Simulation summary

- CaCu5-type LaCu₅: SevenNet-l3i5 (machine-learned potential) volume 16 Å³ per atom
- hexagonal Ti₃Co₃Ge₂Si in P6̄, (0001) biaxial strain, ε = +1%: DFT-PBE volume 14 Å³ per atom
- cubic Pt₃Hg in Pm3̄m, (111) biaxial strain, ε = -0.8%: SCAN volume 16 Å³ per atom
- trigonal Sb₂SSe₂ in P3m1, under 3 GPa: PBE+D3(BJ) volume 24 Å³ per atom
- half-Heusler lithium zinc nitride, (110) biaxial strain, ε = +1.6%: PW91 volume 10 Å³ per atom [measured: unstrained LiZnN (F-43m): volume 9.67 Å³/atom (diffraction)]
- cubic NiCr₂Se₄ in Fd3̄m, +0.75% uniaxial deformation along [001]: DFT-PBE (remark: doubtful) volume 20 Å³ per atom
- Ga3AlP4 in Amm2, at 3 GPa: DFT (LDA) volume 19 Å³ per atom
- rhombohedral HfZrCN in R3m: DFT-PBE volume 12 Å³ per atom
- HfTa2NbC4 in Cmmm, -3% uniaxial strain along [100]: DFT-PBE volume 11 Å³ per atom
- rhombohedral ordered Cd₀.₆₂₅Hg₀.₃₇₅S₀.₈₇₅Se₀.₁₂₅ in R3m: DFT-PBE volume 27 Å³ per atom
- monoclinic ordered Ga₀.₅Al₁.₅O₃ in Pm, (001) biaxial strain, ε = +2.4%: DFT-PBEsol volume 10 Å³ per atom
- trigonal TaWCN in P3m1: PET-OMat-S (machine-learned potential) volume 11 Å³ per atom
- trigonal AuAg₃In₄ in P3m1, +2.4% uniaxial deformation along [0001]: DFT-PBEsol volume 20 Å³ per atom
- defect chalcopyrite cadmium selenogallate in I4̄, (110) biaxial strain, ε = -0.75%: DFT (r2SCAN) volume 26 Å³ per atom [measured: unstrained CdGa2Se4 (I-4): volume 25.28 Å³/atom (diffraction)]
- zinc-blende ZnSe in F-43m: PET-MAD-S 1.6 (machine-learned potential) volume 23 Å³ per atom [measured: volume 22.55 Å³/atom (diffraction)]
- InB2N3 in Cm: DFT-PBE volume 11 Å³ per atom
- tetragonal ordered Ta₀.₅Nb₀.₅N in P4/mmm: PET-MAD-S 1.6 (machine-learned potential) volume 11 Å³ per atom
- BaSrHfSnO6 in Pmmm, +1.6% uniaxial strain along [010]: DFT (r2SCAN) volume 14 Å³ per atom
- monoclinic CoPtSi₂ in P2₁, (001) biaxial strain, ε = -3%: MACE-MPA-0 (machine-learned potential) volume 13 Å³ per atom
- Nb3W3C5 in Cm, +0.8% biaxial strain in the (001) plane: DFT (r2SCAN) volume 12 Å³ per atom
- MgZnO2 in R-3m: rigid-ion Morse (force field) volume 9 Å³ per atom
- LiCrS2 in C2/m: DFT-PBEsol volume 15 Å³ per atom [measured: LiCrS2 (P-3m1): volume 15.57 Å³/atom (diffraction)]
- gallium monophosphide, under 4 GPa: DFT-PBE volume 20 Å³ per atom [measured: GaP (F-43m) at ambient pressure: volume 20.24 Å³/atom (diffraction)]
- rutile titanium(IV) oxide: DFT-PBE volume 11 Å³ per atom [measured: volume 10.41 Å³/atom (diffraction)]